Calculated properties

With PBEsol, we obtain for lanthanum titanium bismuth oxide (La2TiBiO6) (P4/mmm) (under an applied pressure of 5 GPa) a volume of 14.0 Å³/atom.
With GFN1-xTB (tight binding), we obtain for rhombohedral Bi2Se3 (R-3m) a volume of 25.7 Å³/atom. In experiments on it, the volume is 28.38 Å³/atom (diffraction).
With PBE+D3(BJ), we obtain for ordered In0.75Al0.25As (R3m) ((0001)-plane biaxial strain: -1.6%) a volume of 26.7 Å³/atom.
With r2SCAN+D3(BJ), we obtain for antifluorite Mg2Pb (+2% strain applied along the [110] axis) a volume of 26.6 Å³/atom. As measured, unstrained Mg2Pb (Fm-3m) has a volume of 26.38 Å³/atom (293 K, diffraction).
Calculations on Be (P63/mmc) with vdW-DF yield a volume of 7.9 Å³/atom. When Be (P63/mmc) is measured, the volume is 8.11 Å³/atom (diffraction).
Calculations on wurtzite InSb (-1.5% strain applied along the [1-100] axis) with PBEsol yield a volume of 34.4 Å³/atom. Measurements on unstrained InSb (F-43m) find a volume of 34.12 Å³/atom (diffraction).
With PBE, we obtain for AgCuAs2S2 (Pmn2_1) ((010)-plane biaxial strain: -2%) a volume of 21.5 Å³/atom.
Calculations on Li3BiAs2Cl2 (Fmm2) (at 3 GPa) with PBEsol yield a volume of 19.1 Å³/atom.
Calculations on Cd2PF (R-3m) (under an applied pressure of 5 GPa) with PBEsol yield a volume of 15.3 Å³/atom.
With PBE, we obtain for Hf2TiCN2 (Imm2) a volume of 11.3 Å³/atom.
Calculations on SnAsGe2 (Pmm2) with PBEsol yield a volume of 20.8 Å³/atom.
With PET-OMAD-S (machine-learned potential), we obtain for molybdenum hafnium sulfide (MoHfS4) (Cmmm) a volume of 19.9 Å³/atom.